Task: estimate the HSEsol result for ordered Cd0.125Zn0.875SnAs2 in I-4.
Answer: mean atomic volume 25.1 Å3/atom

Q: What does DFT (PBEsol) give for ordered ScSe0.2S0.8 in R-3m?
A: The bulk modulus is 106 GPa.

Task: estimate the DFT (r2SCAN) result for Sc3PbC in Pm-3m.
Answer: crystal density 6.26 g/cc, energy above the lowest-energy combination of other phases -50 meV atom⁻¹, cohesion energy 5.32 eV per atom and electronic density of states at the Fermi level N(E_F) 0.51 per eV per atom

Q: What does r2SCAN+U give for ZnFeRhO4 in Imma?
A: The shear modulus is 62 GPa and the modulus of elasticity in tension is 167 GPa.

Task: estimate the DFT (r2SCAN) result for ZrSnF6 in R-3.
Answer: formation energy per atom -3.37 eV per atom

Q: What does DFT (r2SCAN) give for the (10-1) surface of Sr3Ga3N5 in P-1?
A: The IP is 2.86 eV.

Q: What does DFT (r2SCAN) give for the (11-1) wolframite-type ScTaO4 surface?
A: The surface energy σ is 1.15 J m-2.

Task: estimate the DFT (r2SCAN) result for Hf2MoTl in Fm-3m.
Answer: formation energy per atom 0.04 eV per atom

Task: estimate the DFT (r2SCAN) result for SrCoAl4 in Pmma.
Answer: lowest energy change on exchanging the positions of two dissimilar atoms 2.12 eV

Q: What does DFT (r2SCAN) give for Y2Ti3O8Cl2 in Pbcn?
A: The formation energy per atom is -3.38 eV per atom.

Task: estimate the DFT (r2SCAN) result for a neutral O vacancy in wolframite-type MgWO4 in P2/c.
Answer: total magnetic moment difference (cell with one vacancy minus perfect cell) 0.00 μB

Q: What does DFT (r2SCAN) give for a neutral vacancy on the Al sublattice (V_Al) in Cr5Al2C3 in R-3m (Al-rich)?
A: The energy of formation is 2.53 eV.

Task: estimate the DFT (r2SCAN) result for the (111) ordered GaSb0.125As0.875 surface in F-43m (remark: may be polar).
Answer: surface energy σ 0.96 J m-2

Task: estimate the DFT (r2SCAN) result for La2ZnTiO6 in P2_1/c.
Answer: calculated VBM–CBM gap 0.88 eV
Experiment gives it a band gap of 3.9 eV (powder, diffuse reflectance).

Q: What does DFT (r2SCAN) give for SrSn2P2 in R-3m?
A: The mean atomic volume is 26.2 Å3/atom.

Q: What does derived from HSE06, and from the study of self-trapping (r2SCAN, with the carrier's self-interaction removed), with any spin-orbit correction give for Zn2SnO4 in P4122?
A: The calculated E_g (incl. any SOC shift) − STH level depth is 2.20 eV.

Task: estimate the RPBE result for the (001) ScNi3Zn9 surface in C2/m.
Answer: RPBE adsorption energy of OH -0.38 eV, Cl adsorption energy (RPBE) -1.36 eV and RPBE adsorption energy of Cl relative to that of OH -0.975 eV

Task: estimate the a hydrogen-like model (on r2SCAN's band mass) result for an interstitial H atom (H_i) in orthorhombic CaGeO3 perovskite (remark: a hydrogen-like estimate).
Answer: donor depth below E_c 0.02 eV and distance of the deepest charge transition level from the closer band edge 0.02 eV

Q: What does r2SCAN+rVV10 give for KNa3WO5 in C2/m?
A: The net magnetic moment μ is 0.00 μ_B/atom.

Task: estimate the the study of a defect (r2SCAN, against HSE06's band edges) result for a Nb-for-Si substitution (Nb_Si) in 4H-SiC.
Answer: defect formation energy at mid-gap under the most favorable growth conditions 3.49 eV and mid-gap defect formation energy minimised over sites and allowed chemical potentials 3.49 eV

Q: What does DFT (r2SCAN) give for zinc-blende BP in F-43m?
A: The crystal density is 2.97 g/cc and the cohesion energy is 5.27 eV per atom.
When it is measured, the density is 2.97 g/cm³ (cubic) and the cohesive energy is 5.04 eV per atom (heats of formation).

Q: What does DFT (r2SCAN) give for the (110) Al32SbN31 surface in P-43m?
A: The surface energy σ is 1.94 J m-2.

Task: estimate the DFT (r2SCAN) result for K2Cd3GeP4 in P-3m1.
Answer: bulk modulus 41 GPa

Task: estimate the r2SCAN+rVV10, against HSE06's band edges result for an interstitial H atom (H_i) in ZrSe2 in P-3m1.
Answer: distance of the deepest charge transition level from the closer band edge 0.20 eV, donor depth below E_c 0.20 eV, acceptor ionisation energy (E_A − E_V) 0.77 eV and defect formation energy of interstitial hydrogen in the +1 charge state for E_F at the top of the valence band 0.80 eV